Simulation summary

## LaZnHfAs3 (space group P2_1/m, no. 11)
r2SCAN meta-GGA results
V/N: 23.0 Å3/atom

## hafnium(II) oxide (HfO) (space group P-62m, no. 189)
r2SCAN meta-GGA results
V/N: 12.4 Å3/atom

## ZnCdS4 (space group P21/c)
r2SCAN meta-GGA results
V/N: 19.3 Å3/atom

## Nb2Ti3Mo4 (space group P-3m1)
vdW-DF-cx results
V/N: 16.0 Å3/atom

## rhombohedral lanthanum aluminium oxide (space group R-3c, no. 167)
HSE06 hybrid DFT results
V/N: 10.8 Å3/atom
experiment: volume = 10.85 Å³/atom (diffraction)

## CoAg3Cu4 (space group P2/m)
EAM (force field) results
V/N: 14.1 Å3/atom

## TaCu6Al5 (space group Cmmm, no. 65), +0.8% biaxial strain in the (001) plane
PET-OMAD-S (machine-learned potential) results
V/N: 13.4 Å3/atom

## tetradymite-type Bi2Te2Se (space group R-3m, no. 166), +0.75% uniaxial strain along [1-100]
DFT-LDA results
V/N: 31.3 Å3/atom